formula  space group  case  functional  remark  result  measured
AlInAsSb  R3m, rhombohedral  -  r2SCAN-L  -  calculated HOMO-LUMO gap 0.016 eV  -
TlFe2Se2  I4/mmm, tetragonal  substitutional Zn on the Fe site, 1 in 10  MGGAC  doubtful: the cells may differ in a second way, such as a distortion that only some of them made, so their differences needn't come from the stated change  density of states within about 0.4 eV of the Fermi energy 0.240 states/eV per atom; degree of spin polarisation around EF -99.30 %  -
D019 GaMn3  -  -  r²SCAN  not the ground state  unit-cell edge length a 5.474 Å; lattice parameter c 4.443 Å  a = 5.401 Å (powder, X-ray diffraction)
Ti3ScMg2S8  R-3m, rhombohedral  substitutional As on the S site (next to 1 Mg and 3 Ti), 1 in 16  mBEEF  doubtful: the average over energy may be far from the value at the Fermi level itself, and can even change the other way  density of states within about 0.4 eV of the Fermi energy 0.623 states/eV per atom  -
CdPb2Se3(10-10) surface  P-3m1, trigonal  10.9 Å film  mBEEF  -  calculated minimum direct band gap 1.283 eV  -
Sc4CN  P2/m  neutral N interstitial, 24-atom cell, from the pure elements  vdW-DF2  doubtful: it includes the strain energy of another functional's geometry  E_form -3.09 eV  -
WTi5  Cmmm, orthorhombic  -  HSE06  -  density of states within about 0.4 eV of the Fermi energy 0.815 states/eV per atom  -
Sc2Ni6B  Fm-3m  (111) surface, 4.3 Å film  PBEsol  -  surface formation energy 1.94 J/m^2  -
CaTi2O4  Cmcm  Cr substituting for Ti, 1 in 12  r²SCAN  -  degree of spin polarisation around EF -11.94 %; total spin magnetic moment of the cell 2.041 μ_B; maximum site-projected spin moment 2.456 μ_B  -
AlY8  I4/mmm, tetragonal  -  LDA  -  density of states within about 0.2 eV of the Fermi energy 1.633 states/eV per atom  -
InFeSc2(110) surface  P4/mmm, tetragonal  9.0 Å film  WC  doubtful: it includes the strain energy of another functional's geometry  surface formation energy 1.62 J/m^2  -
RhGa8Se7  P-3m1, trigonal  far pair  WC  doubtful: it includes the strain energy of another functional's geometry  pair association energy (negative favors association) -1.399 eV  -
wolframite-type magnesium molybdate  -  substitutional Bi on the Mo site, 1 in 4  r2SCAN+D3(BJ)-ATM  -  total spin magnetic moment of the cell 1 μ_B; maximum site-projected spin moment 0.307 μ_B  -
SnCaSe2  P4/mmm, tetragonal  -  PBEsol  doubtful  formation energy referenced to the Fm-3m phases of SnSe and CaSe -4.371 meV atom⁻¹  -
MnFe4Co  P3m1  (11-20) surface, 3.6 Å film  PBEsol  doubtful: a missing or small moment may come from starting with too little spin, or none  surface formation energy 3.91 J/m^2  -
IrKCs2F6(110) surface  Fm-3m, cubic  12.8 Å film  BLYP  -  IP 3.52 eV  -
PtPd4Bi  -  (010) film, about 8 Å thick (on the ordered crystal's own axes), with Au for the outermost Pd  HSE06  -  density of states within about 0.2 eV of the Fermi energy 0.462 states/eV per atom  -
Ir8V(110) surface  I4/mmm, tetragonal  11.4 Å film  HSEsol  doubtful: it includes the strain energy of another functional's geometry  surface formation energy 3.47 J/m^2  -
Zn2Ag2Ba  I4/mmm, tetragonal  substitutional Li on the Zn site, 1 in 10  PET-OMAD-S (machine-learned potential)  -  substitution energy 0.18 eV  -
ordered Zn0.25Hg0.75Te  Pmn2_1, orthorhombic  -  Stillinger-Weber (force field)  -  isotropic shear modulus μ (Hill approximation) 15.60 GPa; polycrystalline Young's modulus (Hill) 41.91 GPa; frequency of the highest optical mode at Γ in the computed cell 251.1 1/cm; polycrystalline Poisson's ratio ν (Hill average) 0.343; vL (polycrystal) 2.938 km/s; transverse elastic wave velocity in the polycrystal 1.436 km/s  -
ordered Cs1.5K0.5S  P-4m2, tetragonal  substitutional Bi on the S site, 1 in 8  HSE06  -  calculated widest band gap in the vicinity of the Fermi level 0.952 eV; calculated HOMO-LUMO gap 0.952 eV; total spin magnetic moment of the cell 1 μ_B  -
Sn8Cu3Au5  P3m1, trigonal  neutral N at an interstitial site, 48-atom cell, from the pure elements  rev-vdW-DF2  doubtful: it includes the strain energy of another functional's geometry  E_form 2.45 eV  -
Zn3AgBa2Sb4  P-4m2, tetragonal  -  PBEsol  doubtful  density of states within about 0.4 eV of the Fermi energy 0.281 states/eV per atom  -
ScYLa2O6(010) surface  P2_1/c, monoclinic  8.9 Å film  SevenNet-0 (machine-learned potential)  -  surface formation energy 0.93 J/m^2  -